First-principles data

| Crystal | Symmetry | Case | observed | Theory | Remark | Result |
|---|---|---|---|---|---|---|
| antifluorite sodium oxide | - | ε_[001] = -3%, uniaxial | - | DFT-PBEsol | doubtful | harmonic mean of the directional hole effective masses 1.292 m0 |
| Sr2ZnP2 | I4/mmm | - | - | rev-vdW-DF2 | - | harmonic mean of the directional hole effective masses 0.393 m0; elastic stiffness c11 81.43 GPa; elastic stiffness c12 27.36 GPa; elastic stiffness c13 7.67 GPa; elastic stiffness c33 94.24 GPa |
| tetragonal ordered In<sub>0.75</sub>Ga<sub>0.25</sub>P | #115 | - | - | DFT-PBEsol | - | harmonic mean of the directional hole effective masses 0.137 m0; arithmetic mean of the Voigt and Reuss shear moduli 35.82 GPa; Young's modulus E in the Hill approximation 91.89 GPa; elastic stiffness c11 125.1 GPa; elastic stiffness c12 30.52 GPa |
| rock-salt SrTe | Fm-3m | at 1 GPa | - | DFT-PBEsol | - | harmonic mean of the directional hole effective masses 0.323 m0; arithmetic mean of the Voigt and Reuss shear moduli 23.20 GPa; Young's modulus E in the Hill approximation 58.37 GPa; elastic stiffness c11 98.46 GPa; elastic stiffness c12 11.12 GPa |
| α-germanium telluride | - | +0.8% biaxial strain parallel to (0001) | GeTe (R3m): hole mass 0.3 m_e (2e+20 carriers per cm³, density-of-states) | DFT-PBEsol | doubtful | harmonic mean of the directional hole effective masses 0.133 m0 |
| tetragonal HgAl<sub>2</sub>S<sub>4</sub> | #82 | - | - | PW91 | doubtful | harmonic mean of the directional hole effective masses 2.256 m0 |
| MgCd2Te3 | I-4m2 | - | - | DFT-PBEsol | - | harmonic mean of the directional hole effective masses 0.231 m0 |
| BeCdZnTe3 | P3m1 | - | - | TASK | - | harmonic mean of the directional hole effective masses 0.338 m0 |
| greenockite (cadmium sulfide) | - | under 4.5 GPa pressure | CdS (P63mc) at ambient pressure: C11 90.7 GPa; CdS (hexagonal, P63mc) at ambient pressure: shear modulus 15 GPa (polycrystal, 293 K), Young's modulus 42 GPa (polycrystal, 293 K), C12 58.1 GPa (single crystal); CdS (wurtzite, P63mc) at ambient pressure: hole mass 0.8 m_e | DFT-PBEsol | - | harmonic mean of the directional hole effective masses 0.330 m0; arithmetic mean of the Voigt and Reuss shear moduli 13.12 GPa; Young's modulus E in the Hill approximation 37.34 GPa; elastic stiffness c11 99.03 GPa; elastic stiffness c12 75.41 GPa |
| zinc-blende GaP | F-43m | - | hole mass 0.6 m_e (weighted average) | MS2 | - | harmonic mean of the directional hole effective masses 0.233 m0 |
| tetragonal InBN<sub>2</sub> | #115 | - | - | DFT-PBE | - | harmonic mean of the directional hole effective masses 0.308 m0 |
| tetragonal ordered AlP<sub>0.5</sub>As<sub>0.5</sub> | #115 | +1% biaxial strain parallel to (001) | - | PBE+D3(BJ) | - | harmonic mean of the directional hole effective masses 0.289 m0; E<sub>strained</sub> − E<sub>unstrained</sub> 1.542 meV/atom; average in-plane stress (σ<sub>xx</sub> + σ<sub>yy</sub>)/2 (tensile > 0) 1.147 GPa |
| K3AuO | Pm-3m | -1% biaxial strain in the (001) plane | - | DFT-r2SCAN | doubtful | harmonic mean of the directional hole effective masses 1.991 m0 |
| antifluorite Li2S | Fm-3m | - | - | DFT-PBEsol | - | harmonic mean of the directional hole effective masses 0.697 m0; arithmetic mean of the Voigt and Reuss shear moduli 33.71 GPa; Young's modulus E in the Hill approximation 80.06 GPa; elastic stiffness c11 86.54 GPa; elastic stiffness c12 20.77 GPa; elastic stiffness c44 34.27 GPa |
| In2AlN3 | P-3m1 | -1.2% uniaxial strain along [0001] | - | revPBE | - | harmonic mean of the directional hole effective masses 0.689 m0 |
| rhombohedral BeHgS<sub>2</sub> | #160 | - | - | DFT-PBEsol | - | harmonic mean of the directional hole effective masses 0.322 m0; arithmetic mean of the Voigt and Reuss shear moduli 28.73 GPa; Young's modulus E in the Hill approximation 75.86 GPa; elastic stiffness c11 94.83 GPa; elastic stiffness c12 43.38 GPa |
| tetragonal CsSnP | #129 | - | - | DFT-r2SCAN | - | harmonic mean of the directional hole effective masses 1.114 m0 |
| ZnO | F-43m | +1.2% uniaxial strain along [110] | unstrained ZnO (wurtzite, P63mc): hole mass 0.59 m_e | DFT-r2SCAN | - | harmonic mean of the directional hole effective masses 0.492 m0; E<sub>strained</sub> − E<sub>unstrained</sub> 0.608 meV/atom; uniaxial stress σ (positive in tension) 1.375 GPa |
| rock-salt BaS | Fm-3m | -1% biaxial strain in the (001) plane | - | PBE+D3(BJ) | - | harmonic mean of the directional hole effective masses 0.545 m0; E<sub>strained</sub> − E<sub>unstrained</sub> 2.656 meV/atom; average in-plane stress (σ<sub>xx</sub> + σ<sub>yy</sub>)/2 (tensile > 0) -1.222 GPa |
| rhombohedral ordered ZnS<sub>0.5</sub>Te<sub>0.5</sub> | #160 | ε_[0001] = -1%, uniaxial | - | DFT-PBEsol | - | harmonic mean of the directional hole effective masses 0.195 m0; arithmetic mean of the Voigt and Reuss shear moduli 27.38 GPa; Young's modulus E in the Hill approximation 71.59 GPa; elastic stiffness c11 103.3 GPa; elastic stiffness c12 40.65 GPa |
| HfPtSi | F-43m | +1.2% biaxial strain in the (001) plane | - | AM05+SOC | - | harmonic mean of the directional hole effective masses 0.409 m0; E<sub>strained</sub> − E<sub>unstrained</sub> 3.729 meV/atom; average in-plane stress (σ<sub>xx</sub> + σ<sub>yy</sub>)/2 (tensile > 0) 2.767 GPa |
| rutile magnesium fluoride | #136 | under 4 GPa pressure | - | PBE+D3(BJ) | - | harmonic mean of the directional hole effective masses 2.897 m0 |
| tetragonal Na<sub>2</sub>HgO<sub>2</sub> | #139 | -4.5% biaxial strain parallel to (001) | - | PBE+D3 | doubtful | harmonic mean of the directional hole effective masses 1.844 m0 |
| T2-MgAl<sub>2</sub>C<sub>2</sub> | #164 | - | - | PBE+D3(BJ) | - | harmonic mean of the directional hole effective masses 0.612 m0 |
| zinc blende boron phosphide | - | - | - | DFT-r2SCAN | - | harmonic mean of the directional hole effective masses 0.267 m0 |
| trigonal beryllium hydride | #152 | - | - | DFT (LDA) | - | harmonic mean of the directional hole effective masses 5.239 m0 |
| K3P | Fm-3m | - | - | WC | doubtful | harmonic mean of the directional hole effective masses 1.133 m0 |
| ScAlGaN3 | P3m1 | - | - | DFT-PBE | - | harmonic mean of the directional hole effective masses 0.689 m0; arithmetic mean of the Voigt and Reuss shear moduli 144.4 GPa; Young's modulus E in the Hill approximation 356.4 GPa; elastic stiffness c11 454.9 GPa; elastic stiffness c12 125.0 GPa |
| Mg3PbSe4 | P-43m | on the lattice of Mg3HgSe4 | - | rev-vdW-DF2 | - | harmonic mean of the directional hole effective masses 0.637 m0 |
| CaCN2 | R-3m | - | - | DFT-PBEsol | - | harmonic mean of the directional hole effective masses 0.821 m0; arithmetic mean of the Voigt and Reuss shear moduli 19.58 GPa; Young's modulus E in the Hill approximation 54.02 GPa; elastic stiffness c11 103.0 GPa; elastic stiffness c12 38.44 GPa |
| trigonal TiSiC<sub>2</sub> | #156 | ε_[0001] = -1%, uniaxial | - | GLLB-SC | - | harmonic mean of the directional hole effective masses 0.520 m0 |
| CaC2-I | I4/mmm | - | - | DFT-PBEsol | - | harmonic mean of the directional hole effective masses 2.448 m0; elastic stiffness c11 103.8 GPa; elastic stiffness c12 31.75 GPa; elastic stiffness c13 17.07 GPa; elastic stiffness c33 246.5 GPa |